First-principles data

Q: What does DFT (LDA) give for Cu3Ir (space group Cmmm) (pressurized to 4 GPa)?
A: The density of states within about 0.2 eV of the Fermi energy is 0.523 states/eV per atom and the Fermi velocity averaged over the Fermi surface is 5.271 10⁵ m/s.

Q: What does PET-MAD-S 1.6 (machine-learned potential) give for AlGaNP (space group Pmm2)?
A: The Debye temperature (elastic) is 571.4 K.

Task: estimate the PBE+D3(BJ) result for WNbSe2Te2 (space group P3m1).
Answer: length of lattice vector a 3.450 Å, unit cell dimension c 13.07 Å, crystal density 8.506 g/cc, average nearest-neighbor distance 2.627 Å, minimum distance from Nb to its nearest neighbors 2.577 Å and longest Nb–X distance (X = first-shell neighbor) 2.774 Å

Task: estimate the WC result for CoPtPd2Si4 (space group Pm) (+0.75% uniaxial strain along [001]).
Answer: density of states within about 0.2 eV of the Fermi energy 0.268 states/eV per atom

Q: What does revTPSS give for ordered SnS0.5Se0.25Te0.25 (space group Pm)?
A: The direction-averaged hole mass m_h (harmonic mean) is 0.657 mₑ.

Q: What does DFT-PBE give for Cd2SnGeO6 (space group R3) (-1% biaxial strain in the (0001) plane)?
A: The direction-averaged hole mass m_h (harmonic mean) is 1.921 mₑ, the E_strained − E_unstrained is 2.695 meV atom⁻¹ and the mean in-plane stress (negative in compression) is -3.475 GPa.

Task: estimate the DFT-r2SCAN result for VCr2InO8 (space group C2/m).
Answer: maximum local spin moment 1.620 μB

Task: estimate the DFT (LDA) result for ordered Si0.5Sn0.5 (space group Pm-3m).
Answer: formation energy per atom 0.52 eV per atom

Task: estimate the DFT-r2SCAN result for AlIn5P6 (space group Cm) (ε_[001] = +3%, uniaxial).
Answer: m_e* 0.10 mₑ

Task: estimate the DFT-PBEsol result for PbRb2O3 (space group Cmcm).
Answer: cell volume per atom 20.2 Å^3/atom
In the lab, PbRb2O3 (Cmc21) shows a volume of 20.34 Å³/atom (diffraction).

Q: What does DFT-r2SCAN give for Ti2Mo2CN (space group I-4m2) (+2.4% biaxial strain in the (100) plane)?
A: The cell volume per atom is 13.1 Å^3/atom.

Q: What does HSE06@PBE give for a sheet of In3Ga3Se4Te2?
A: The calculated min. direct gap is 2.127 eV.

Q: What does DFT-PBE give for HfTiPt2S8 (space group C2/m) (on the lattice of HfTiSn2S8)?
A: The m_e* is 0.49 mₑ.

Q: What does MACE-MPA-0 (machine-learned potential) give for rocksalt silver monochloride (+1.6% [001] uniaxial strain, lateral dimensions fixed)?
A: The E_strained − E_unstrained is 0.772 meV atom⁻¹ and the uniaxial stress σ (positive in tension) is 0.664 GPa.

Task: estimate the LAK result for Mn3SeO6 (space group R3).
Answer: maximum local spin moment 4.482 μB

Q: What does DFT-PBEsol give for wurtzite GaN (space group P63mc) (+1.5% uniaxial strain along [11-20], other dimensions held)?
A: The lowest optical-branch frequency at the BZ center (negative for an imaginary mode) is 136.5 cm-1, the average high-frequency dielectric constant is 5.984 and the direction-averaged n(0) is 2.446.
In the lab, unstrained GaN (hexagonal, P63mc) shows an electronic permittivity of 5.35 (298 K). In the lab, unstrained GaN (wurtzite, P63mc) shows a refractive index of 2.4 (at 555 nm, 300 K).